Calculated properties

According to HSE06@PBE, Y2Si2O7 [P2_1/m, #11] has a theoretical band-gap energy of 7.08 eV.

At the MACE-MPA-0 (machine-learned potential) level, RuNiBi2 [P-3m1] shows a polycrystalline shear modulus in the Voigt-Reuss-Hill approximation of 36.14 GPa, a Hill-averaged Young's modulus of 96.41 GPa, an elastic stiffness coefficient c11 of 133.5 GPa, an elastic stiffness coefficient c12 of 81.15 GPa, an elastic stiffness coefficient c13 of 77.51 GPa and an elastic stiffness coefficient c33 of 131.3 GPa.

According to PET-OMat-S (machine-learned potential), Sc4InBP6 [P3m1, #156] has a volume of 22.6 A^3/atom.

According to PBEsol, Pb2CaMoO6 [Fm-3m, #225] has an effective mass of electrons of 0.69 m0.

At the WC level, Ca [Fm-3m, #225] (at 8 GPa) shows a D(E) averaged from about 0.2 eV below to about 0.2 eV above EF of 0.793 states/eV per atom, a ⟨vF⟩ of 2.518 10⁵ m/s, a polycrystalline shear modulus in the Voigt-Reuss-Hill approximation of 11.84 GPa, a Hill-averaged Young's modulus of 32.36 GPa, an elastic stiffness coefficient c11 of 45.75 GPa and an elastic stiffness coefficient c12 of 38.01 GPa. As measured, Ca (fcc, Fm-3m) at ambient pressure has a Young's modulus of 19.6 GPa (300 K, annealed). As measured, Ca (α (A1), Fm-3m) at ambient pressure has a shear modulus of 7.9 GPa (298 K).

According to MACE-MPA-0 (machine-learned potential), zinc-blende ZnSe [F-43m] (-3% biaxial strain in the (001) plane) has a volume of 23.1 A^3/atom. When unstrained ZnSe (F-43m) is measured, the volume is 22.55 Å³/atom (diffraction).

According to PBE, RuAl2 [I4/mmm] (at 12 GPa) has a volume of 13.2 A^3/atom.

According to LDA, AgInW2O8 [I-4] has an effective mass of electrons of 0.74 m0.

At the PBEsol level, ThSi [P6_3/mmc, #194] (+1.5% uniaxial strain along [0001]) shows an average transverse strain of -0.224 %.

According to PBE+D3(BJ), CuSb2GaTe5 [P3m1, #156] has a cell parameter a of 4.135 Å, a cell length c of 16.36 Å, a ρ of 6.955 g/cc and a mean NN distance of 2.893 Å.

According to r2SCAN, Ca3SiSe [P3m1, #156] has a ΔEf of -0.95 eV atom⁻¹.

At the HSEsol level, a two-dimensional crystal of In2SbAsSe3Te3 shows a theoretical band-gap energy of 0.88 eV.

At the LDA level, ZrMoN2 [P4/mmm] shows a D(E) averaged from about 0.2 eV below to about 0.2 eV above EF of 0.613 states/eV per atom and a ⟨vF⟩ of 5.187 10⁵ m/s.

At the optB88-vdW level, CaTaO3 [Pm-3m, #221] shows a ΔEf of -3.25 eV atom⁻¹.

According to PBEsol, rock-salt ZnO [Fm-3m] (+1% biaxial strain in the (001) plane) has a volume of 9.8 A^3/atom. As measured, unstrained ZnO (P63mc) has a volume of 11.90 Å³/atom (293 K, diffraction).

At the WC level, a two-dimensional crystal of VSnS2Se2 (on the lattice of TaSnS2Se2) shows a theoretical band-gap energy of 0.00 eV.

At the PBE level, orthorhombic CsPbBr3 (-1.2% biaxial strain in the (001) plane) shows a volume of 39.7 A^3/atom. In the lab, unstrained CsPbBr3 (Pnma) shows a volume of 39.83 Å³/atom (diffraction).

At the PBE level, Li3Ca2Ni [P6_3/mmc, #194] shows a cell parameter a of 5.589 Å and a cell length c of 9.693 Å.

According to PBEsol, ScTaO4 [Cmc2_1, #36] (at 5 GPa) (remark: doubtful) has a directionally averaged hole effective mass (harmonic mean) of 1.489 m0.

At the PBEsol level, CsNaO8I2 [R-3m] shows an elastic stiffness coefficient c33 of 33.31 GPa, an elastic stiffness coefficient c44 of 4.38 GPa, a Hill-averaged Poisson ratio of 0.311, a longitudinal sound velocity vl (polycrystalline) of 2.365 km s⁻¹, a transverse wave speed cT in a polycrystalline solid of 1.239 km s⁻¹ and a Debye temperature ΘD from the average sound velocity of 156.4 K.

According to SevenNet-0 (machine-learned potential), InGa2N3 [Cm, #8] has a volume of 13.1 A^3/atom.

At the PW91 level, a two-dimensional crystal of SnPbSSe (+1.5% biaxial strain in its plane) (remark: doubtful) shows an electron affinity (EA) of 3.42 eV.

According to MACE-MPA-0 (machine-learned potential), La2Y2Lu2O9 [P3m1, #156] (+1.2% uniaxial strain along [0001]) has a volume of 14.4 A^3/atom.

According to r2SCAN, ordered HgS0.5Te0.5 [P-4m2, #115] (+0.5% biaxial strain in the (001) plane) has an elastic strain energy of 0.188 meV per atom and a mean biaxial stress (tension positive) of 0.196 GPa.

At the Tersoff (force field) level, ordered Ge0.125Si0.875 [Cmm2, #35] shows a lowest zone-center optical phonon frequency (negative if imaginary) of 129.0 cm-1.

According to rev-vdW-DF2, h-BN [P63/mmc] (-0.75% biaxial strain in the (0001) plane) has a lowest zone-center optical phonon frequency (negative if imaginary) of 34.10 cm-1.

According to SevenNet-0 (machine-learned potential), CoNi3Ge2Si2 [P4mm, #99] (+1.6% uniaxial strain along [001], other dimensions held) has an elastic strain energy of 3.374 meV per atom and a uniaxial tensile stress (negative in compression) of 5.202 GPa.

At the LDA level, ordered NiS0.5Te0.5 [R3m, #160] (-2.4% biaxial strain in the (0001) plane) shows a volume of 16.0 A^3/atom.

According to PBE, ordered Ba0.5Ca0.5F2 [P4/mmm, #123] (+3% biaxial strain in the (001) plane) has a volume of 17.9 A^3/atom.

At the rev-vdW-DF2 level, GaN [P6_3/mmc, #194] shows an effective mass of electrons of 0.20 m0. In the lab, GaN (P63mc) shows an electron mass of 0.22 m_e (300 K, experimental literature value).

According to r2SCAN+rVV10+SOC, In5Sn [R32, #155] (+2% biaxial strain in the (0001) plane, other dimensions held) (remark: doubtful: the k-mesh, or the interpolation on it, may be too coarse) has a D(E) averaged from about 0.2 eV below to about 0.2 eV above EF of 0.483 states/eV per atom.

At the PET-MAD-S 1.6 (machine-learned potential) level, AgAuSe [P6_3/mmc, #194] (remark: doubtful: it relaxed to a cell whose proportions differ from the given one's by over 8%) shows a ΔEf of 0.09 eV atom⁻¹.